DFT results

At the PBE0@PBE level, ordered Cd₀.₅Zn₀.₅Te [R3m, no. 160] shows a calculated lowest direct bandgap of 2.250 eV.

According to PBE, Na₂NbSbO₆ [R3, no. 146] has a cell length a of 5.410 angstrom and a lattice constant c of 15.99 angstrom.

At the LDA level, the (11-20) surface of Cu2InAlO4 [P-3m1] (7.7 Å film) (remark: doubtful: it includes the strain energy of another functional's geometry) shows a surface energy of 1.02 J/m².

According to rev-vdW-DF2, Se substituting for Te (next to 2 Pt and 1 Zr) in ZrPtS2Te2 [Pm] (1 in 8) has a density of states N(E) averaged over approximately E_F ± 0.4 eV of 0.243 states/eV per atom.

According to PBEsol, a (0001) slab of α-quartz SiO₂ (9.1 Å film) has an E_vac − E_CBM of 4.66 eV. In the lab, SiO2 (amorphous) shows an electron affinity of 0.9 eV (300 K, approximate).

At the r2SCAN level, a sheet of BiSbSeTe2 [R3m] (1 layer) (remark: doubtful) shows an E_vac − E_CBM of 4.23 eV.

At the PBEsol level, a (0 1 0) slab of Hf₃CN₂ [Immm, no. 71] (4.6 Å film) shows a density of states N(E) averaged over approximately E_F ± 0.2 eV of 0.344 states/eV per atom.

According to PET-OMAD-S (machine-learned potential), a (112̄0) slab of RbLaCl₄ [R3̄m, no. 166] (10.2 Å film) has a surface energy of 0.08 J/m².

According to PET-OMat-S+D3(BJ) (machine-learned potential), the (100) surface of NbP [I41md] (10.0 Å film) has a surface energy of 3.34 J/m².

At the PBE+D4 level, a (112̄0) slab of ordered KCl₀.₅Br₀.₅ [R3̄m, no. 166] (9.2 Å film) shows an ionization energy of 5.66 eV.

At the MACE-MPA-0 (machine-learned potential) level, the neutral Pb vacancy in Au₄PbBi [F4̄3m, no. 216] (24-atom cell, from the pure elements) shows a formation enthalpy of 0.71 eV.

At the HSE06@PBE level, a two-dimensional (2D) nanosheet of WSSe [P3̄m1, no. 164] (2 layers) shows an ionization energy of 4.68 eV.

At the PBE level, a (101̄0) slab of Mn₃Ni₆InGa₂ [P3̄m1, no. 164] (3.6 Å film) shows a density of states N(E) averaged over approximately E_F ± 0.2 eV of 0.565 states/eV per atom and a max. atomic spin moment m_s of 3.695 μ_B.

According to RPBE, In substituting for Al (next to 1 Ag and 4 Al) in La2AuAgAl6 [Cmm2] (1 in 18) has a density of states N(E) averaged over approximately E_F ± 0.4 eV of 0.286 states/eV per atom.

At the PBE level, Ni₃Au₂ [R3̄m, no. 166] shows a density of states N(E) averaged over approximately E_F ± 0.2 eV of 1.328 states/eV per atom, an electron spin polarization in an energy window around E_F of -71.72 % and a max. atomic spin moment m_s of 0.631 μ_B.

According to revPBE+D3(BJ), the neutral Sb vacancy in ordered InSb₀.₇₅As₀.₂₅ [P4̄3m, no. 215] (32-atom cell, from the pure elements) (remark: doubtful: it includes the strain energy of another functional's geometry) has a formation enthalpy of 2.35 eV.

At the r2SCAN+rVV10 level, a (101̄0) slab of hcp Cd [P6₃/mmc, no. 194] (10.2 Å film) (remark: doubtful) shows a density of states N(E) averaged over approximately E_F ± 0.2 eV of 0.320 states/eV per atom.

According to r2SCAN, neutral interstitial P in ordered Ta₀.₅Nb₀.₅P [Imm2, no. 44] (32-atom cell) has a max. displacement of host atoms of 0.274 angstrom.

According to PBEsol, Pb2FeTaO6 [Fm-3m] (remark: not the ground state) has a max. atomic spin moment m_s of 3.794 μ_B. Experiment gives Pb2FeTaO6 (alloy, R3m) an ordered moment of 3.08 μB (for Fe, 10 K, neutron powder diffraction).

At the PBEsol level, GaPSe4 [I-4] (remark: doubtful: it includes the strain energy of another functional's geometry) shows a formation enthalpy of -0.25 eV per atom.

According to PW91, a (101̄0) slab of w-BN [P6₃mc, no. 186] (4.4 Å film) has an E_vac − E_CBM of 1.26 eV. Experiment gives BN (cubic, F-43m) an electron affinity of -0.3 eV.

According to PBE, Ge-site P (next to 4 Pb) in SnPb₂CGe₂ [P3m1, no. 156] (12.5% P) has a density of states N(E) averaged over approximately E_F ± 0.4 eV of 0.244 states/eV per atom.

At the PBE level, InGaPSb [P3m1, no. 156] shows a volume of 28.3 Å³ per atom.

At the PBE level, a (112̄0) slab of TaMoCN [P3m1, no. 156] (8.8 Å film) shows a mean nearest-neighbor separation of 2.109 angstrom, a slab thickness between the outermost nuclei of 7.164 angstrom and a closest atom–atom distance of 2.040 angstrom.